Computed values

GGA-PBEsol gives AlN3ScY [P3m1] a cell volume per atom of 11.2 Å³ per atom.
GGA-PBEsol gives Mo4AlS8 [F-43m] (-1.5% biaxial strain in the (001) plane) a cell volume per atom of 17.1 Å³ per atom. In the lab, unstrained Mo4AlS8 (F-43m) shows a volume of 17.65 Å³/atom (diffraction).
mBJ gives ordered Ge1.5Si1.5N4 [R3] a calculated direct band gap of 4.150 eV.
LDA gives chromous iodide [P21] a net magnetization of 0.00 Bohr magnetons per atom.
r2SCAN+D3(BJ)-ATM predicts that spinel Y2CdS4 [Fd-3m] (at 1 GPa) has a cell volume per atom of 24.8 Å³ per atom.
rev-vdW-DF2 gives Pt3TeSe5 [P3m1] (+2.4% biaxial strain in the (0001) plane) an elastic strain energy of 12.12 meV/atom and an average of the two in-plane principal stresses (tension taken as positive) of 3.801 GPa.
PET-MAD-S 1.6 (machine-learned potential) gives Al2GaN3 [P3m1] (P3m1 order with 17% unlike pairs) a cell volume per atom of 10.7 Å³ per atom.
HSE predicts that wurtzite InN [P63mc] has a calculated band-gap energy of 0.73 eV. As measured, it has a band gap of 0.7 eV (wurtzite, 298 K, approximate).
rigid-ion Morse (force field) gives Mg4O7Zn3 [R-3m] (+0.75% uniaxial strain along [0001]) an elastic strain energy of 0.457 meV/atom and a uniaxial stress σ (positive in tension) of 2.103 GPa.
GGA-PBE predicts that CuPt-ordered In0.5Ga0.5P [R3m] has a mh* (harmonic average over directions) of 0.142 mₑ.
GGA-PBEsol gives ordered Ta0.5Nb1.5VN3 [P3m1] a density of states N(E) averaged over approximately EF ± 0.4 eV of 0.173 states/eV per atom.
optB86b-vdW gives B6N5As [R32] a calculated direct band gap of 1.729 eV.